DFT results

Cr (Im-3m, #229) by GGA-PBE => mean density of states in a window of roughly ±0.2 eV centred on EF 0.692 states/eV per atom, average Fermi velocity 5.248 10⁵ m/s, Hill-averaged shear modulus GH 127.0 GPa, E_VRH 328.6 GPa, elastic constant C11 497.7 GPa, elastic constant C12 150.1 GPa; vs lab value: shear modulus 110 GPa (298 K), Young's modulus 279 GPa (bcc), C11 350 GPa (bcc), C12 67.8 GPa (single crystal, 300 K)
Cs2AgInI6 double perovskite by r²SCAN => ΔHf -1.19 eV per atom
Ba2MgMoO6 (Fm-3m) by HSE => calculated E_gap 3.42 eV; vs lab value: band gap 2.7 eV (powder, diffuse reflectance)
SrFe2P4O14 (P-1, #2) by vdW-DF-cx (remark: not the ground state) => magnetic moment per atom 0.48 μB per atom
B2NP (P-4m2) by GGA-PBE => lowest Γ-point phonon frequency excluding acoustic modes (imaginary reported as negative) 412.4 cm⁻¹
SiP, two-dimensional structure by GGA-PBEsol => valence band maximum below the vacuum level 5.73 eV
MgCdZn2O4 (P1, #1) by TPSS (remark: doubtful: it includes the strain energy of another functional's geometry) => ΔHf -1.59 eV per atom
HfTiNO (R3m) by GGA-PBE => mean density of states in a window of roughly ±0.2 eV centred on EF 0.448 states/eV per atom, average Fermi velocity 5.026 10⁵ m/s
ordered Hg0.5Zn0.5Te (R3m, #160), +1% biaxial strain in the (0001) plane by PET-OMAD-S (machine-learned potential) (remark: without LO-TO splitting) => top zone-centre optical mode 173 cm⁻¹
Cs2SiF6 (Fm-3m, #225) by r²SCAN => calculated E_gap 8.09 eV
zinc-blende AlP, -4.5% uniaxial strain along [110] by r2SCAN+D3(BJ) => calculated E_gap 1.46 eV; vs lab value: unstrained AlP (zincblende, F-43m): band gap 2.42 eV (300 K, indirect)
W8CoNiSi2 (P422, #89), -1.5% biaxial strain in the (001) plane by MACE-MPA-0 (machine-learned potential) => energy relative to the unstrained structure 10.60 meV/atom, average in-plane normal stress (+ tensile, − compressive) -8.133 GPa
SrTaSbO6 (F-43m, #216), on the lattice of CaTaSbO6 by GGA-PBEsol (remark: doubtful) => hole eff. mass (directional harmonic avg.) 1.409 m0
MoRu (R-3m, #166) by PET-OMat-S (machine-learned potential) => volume 14.8 Å^3/atom
Bi2Te3-type In2Te3 (R-3m, #166) by r2SCAN+D4 => ΔHf -0.37 eV per atom; vs lab value: In2Te3 (F-43m): formation enthalpy -191.7 kJ/mol, or -0.3974 eV/atom
MnSiSb2 (P3m1, #156), +3% biaxial strain in the (0001) plane, other dimensions held by GGA-PBE => mean density of states in a window of roughly ±0.2 eV centred on EF 0.491 states/eV per atom, average Fermi velocity 4.153 10⁵ m/s, spin polarization ratio near the Fermi energy -34.55 %, largest local magnetic moment (spin contribution) 3.485 Bohr magnetons